crystal; symmetry; functional; volume [Å³/atom]; expt.
KNdW2O8; C2/m; r2SCAN; 14; volume 13.91 Å³/atom (diffraction)
orthorhombic CFNSSn; Pnma, orthorhombic; r²SCAN+rVV10; 19; -
FeI2; C2/m; r²SCAN+U+rVV10; 32; -
Lu2MnS4; Fd-3m; r2SCAN; 23; volume 23.26 Å³/atom (diffraction)
α-cristobalite GeO2; P41212; r2SCAN; 15; GeO2 (P42/mnm): volume 9.20 Å³/atom (diffraction)
Ag3AuSe2; I4132; r2SCAN; 21; volume 20.52 Å³/atom (diffraction)
FeVO4·H2O; P-1; r²SCAN+U; 11; volume 10.54 Å³/atom (diffraction)
monoclinic AsBO₃; P2₁/c, monoclinic; r²SCAN+rVV10; 12; -
BaSrS2; R-3m; r²SCAN+rVV10; 30; -
hexagonal H₅InO₇P₂; P6₃mc, hexagonal; r²SCAN+rVV10; 11; volume 11.31 Å³/atom (293 K, diffraction)
triclinic KNdO₈S₂; P-1, triclinic; r2SCAN; 13; volume 13.70 Å³/atom (diffraction)
MgCd2Te3; Cc; r²SCAN+rVV10; 34; -
Zr2CoP; P21/m; r2SCAN; 17; -
CaAgInF6; P42nm; r2SCAN; 16; -
Ca4TbO(BO3)3; Cm; r2SCAN; 12; -
orthorhombic AlCrMgO₄; Imma, orthorhombic; r²SCAN+U; 10; -
Ba3SiO5; P-43m; r2SCAN; 18; Ba3SiO5 (I4/mcm): volume 16.62 Å³/atom (diffraction)
cubic OS₃Zn₄; P-43m, cubic; r2SCAN; 17; -
tetragonal IrO₆Sr₂Zn; I4/m, tetragonal; r2SCAN; 12; -
hexagonal CuSCN (copper(I) thiocyanate); P6₃mc, hexagonal; r2SCAN; 17; CuSCN (Pbca): volume 16.53 Å³/atom (diffraction)
NdTeCl; P4/nmm; r²SCAN+rVV10; 27; -
cubic In₃Mg; Pm-3m, cubic; r2SCAN; 24; -
orthorhombic manganese phosphide; -; r2SCAN; 12; volume 12.34 Å³/atom (diffraction)
ZnBeTe2; Pmn21; r²SCAN+rVV10; 25; -
monoclinic B₂BaO₅Zn; C2, monoclinic; r2SCAN; 13; -
rhombohedral B₆Ba₂CdO₁₂; R-3, rhombohedral; r2SCAN; 12; -
tetragonal AlSi₂Yb₂; P4/mbm, tetragonal; r2SCAN; 20; volume 19.34 Å³/atom (diffraction)
NaOsO3; Pnma; r2SCAN; 11; -
orthorhombic As₃Ti₅; Pnma, orthorhombic; r2SCAN; 16; -
monoclinic Bi₄S₅Te; C2/m, monoclinic; r²SCAN+rVV10; 30; -
tetragonal CuGaHg₂Se₄; I-42m, tetragonal; r²SCAN+rVV10; 25; -
hexagonal Al₁₂LaO₁₉; P6₃mc, hexagonal; r2SCAN; 9; -